Calculated properties

MACE-MPA-0+D3(BJ) (machine-learned potential) gives InGaAl₄N₆ (space group P3m1) a Hill-averaged shear modulus GH of 87.33 GPa, a VRH Young's modulus of 223.9 GPa, an elastic stiffness coefficient c11 of 310.2 GPa, an elastic stiffness coefficient c12 of 121.4 GPa, an elastic stiffness coefficient c13 of 86.54 GPa and an elastic stiffness coefficient c33 of 330.8 GPa.
PET-OMat-S (machine-learned potential) gives ZnIr (space group Pm-3m) a Hill-averaged shear modulus GH of 84.40 GPa, a VRH Young's modulus of 222.6 GPa, an elastic stiffness coefficient c11 of 274.9 GPa, an elastic stiffness coefficient c12 of 169.1 GPa, an elastic stiffness coefficient c44 of 115.4 GPa and a Poisson's ratio (Hill) of 0.319.
PBE gives PtP2 (space group Pa-3) (on the lattice of PtAs2) a Hill-averaged shear modulus GH of 81.81 GPa, a VRH Young's modulus of 174.5 GPa, an elastic stiffness coefficient c11 of 203.1 GPa, an elastic stiffness coefficient c12 of -0.95 GPa and an elastic stiffness coefficient c44 of 70.55 GPa.
Stillinger-Weber (force field) gives Cd₂Zn₂S₃Te (space group P3m1) a Hill-averaged shear modulus GH of 31.59 GPa, a VRH Young's modulus of 84.26 GPa, an elastic stiffness coefficient c11 of 143.2 GPa, an elastic stiffness coefficient c12 of 65.78 GPa, an elastic stiffness coefficient c13 of 61.34 GPa and an elastic stiffness coefficient c33 of 106.5 GPa.
PET-OMat-S (machine-learned potential) predicts that cubic perovskite CsPbCl₃ has a Hill-averaged shear modulus GH of 9.41 GPa, a VRH Young's modulus of 24.69 GPa, an elastic stiffness coefficient c11 of 49.09 GPa, an elastic stiffness coefficient c12 of 8.33 GPa, an elastic stiffness coefficient c44 of 5.27 GPa and a Poisson's ratio (Hill) of 0.312. In the lab, it shows a shear modulus of 5.67 GPa (cubic perovskite, single crystal, 323 K, isotropic Hill average from single-crystal elastic constants, ultrasonic pulse), a C44 of 5.04 GPa (by ultrasound) and a Poisson's ratio of 0.373 (cubic perovskite, 323 K, Hill average of single-crystal constants, pulse ultrasonic elastic constants).
EAM (force field) gives CoPtPd (space group P3m1) a Hill-averaged shear modulus GH of 70.16 GPa, a VRH Young's modulus of 191.7 GPa, an elastic stiffness coefficient c11 of 356.3 GPa, an elastic stiffness coefficient c12 of 198.7 GPa, an elastic stiffness coefficient c13 of 171.5 GPa and an elastic stiffness coefficient c33 of 356.9 GPa.
PET-OMAD-S (machine-learned potential) predicts that BaSrZr₂O₆ (space group P4/mmm) has a Hill-averaged shear modulus GH of 89.23 GPa, a VRH Young's modulus of 224.6 GPa, an elastic stiffness coefficient c11 of 314.3 GPa, an elastic stiffness coefficient c12 of 75.98 GPa, an elastic stiffness coefficient c13 of 74.91 GPa and an elastic stiffness coefficient c33 of 314.2 GPa.
PET-OMat-S (machine-learned potential) gives RhCo₂Ni (space group P3m1) a Hill-averaged shear modulus GH of 98.36 GPa, a VRH Young's modulus of 252.3 GPa, an elastic stiffness coefficient c11 of 341.6 GPa, an elastic stiffness coefficient c12 of 129.7 GPa, an elastic stiffness coefficient c13 of 108.4 GPa and an elastic stiffness coefficient c33 of 363.4 GPa.
PET-MAD-S 1.6 (machine-learned potential) gives Pb3GeSi6 (space group R3m) a Hill-averaged shear modulus GH of 30.50 GPa, a VRH Young's modulus of 78.21 GPa, an elastic stiffness coefficient c11 of 100.9 GPa, an elastic stiffness coefficient c12 of 38.08 GPa, an elastic stiffness coefficient c13 of 35.62 GPa and an elastic stiffness coefficient c33 of 119.3 GPa.
MACE-MPA-0 (machine-learned potential) predicts that V₃Fe₃Ga₂C₂ (space group P-4m2) has a Hill-averaged shear modulus GH of 90.94 GPa, a VRH Young's modulus of 236.2 GPa, an elastic stiffness coefficient c11 of 362.9 GPa, an elastic stiffness coefficient c12 of 114.5 GPa, an elastic stiffness coefficient c13 of 113.3 GPa and an elastic stiffness coefficient c33 of 351.9 GPa.
MACE-MPA-0 (machine-learned potential) predicts that CsCl-type RuAl has a Hill-averaged shear modulus GH of 120.6 GPa, a VRH Young's modulus of 298.6 GPa, an elastic stiffness coefficient c11 of 354.8 GPa, an elastic stiffness coefficient c12 of 107.8 GPa and an elastic stiffness coefficient c44 of 118.7 GPa. Experiment gives RuAl (Pm-3m) a shear modulus of 106 GPa (polycrystal, experimental column of Table 8) and a Young's modulus of 271 GPa (polycrystal, experimental column of Table 8).
SevenNet-0 (machine-learned potential) predicts that MnCoNi₂ (space group Pmmm) has a Hill-averaged shear modulus GH of 46.17 GPa and a VRH Young's modulus of 124.0 GPa.
optB86b-vdW gives ScN (space group F-43m) (same cell size and shape as InN) a Hill-averaged shear modulus GH of 47.21 GPa, a VRH Young's modulus of 122.3 GPa, an elastic stiffness coefficient c11 of 138.0 GPa, an elastic stiffness coefficient c12 of 80.85 GPa and an elastic stiffness coefficient c44 of 66.06 GPa.
SevenNet-0 (machine-learned potential) predicts that Mg2Cu3O5 (space group R3m) has a Hill-averaged shear modulus GH of 22.35 GPa, a VRH Young's modulus of 62.97 GPa, an elastic stiffness coefficient c11 of 170.5 GPa, an elastic stiffness coefficient c12 of 110.6 GPa, an elastic stiffness coefficient c13 of 83.64 GPa and an elastic stiffness coefficient c33 of 147.4 GPa.
optB88-vdW gives Ba₂HfO₄ (space group I4/mmm) a Hill-averaged shear modulus GH of 62.07 GPa, a VRH Young's modulus of 157.6 GPa, an elastic stiffness coefficient c11 of 229.2 GPa, an elastic stiffness coefficient c12 of 59.44 GPa and an elastic stiffness coefficient c13 of 64.17 GPa.
PET-MAD-S 1.6 (machine-learned potential) gives ZnSiN2 (space group R3m) a Hill-averaged shear modulus GH of 98.49 GPa, a VRH Young's modulus of 251.1 GPa, an elastic stiffness coefficient c11 of 347.4 GPa, an elastic stiffness coefficient c12 of 112.6 GPa, an elastic stiffness coefficient c13 of 95.89 GPa and an elastic stiffness coefficient c33 of 370.7 GPa.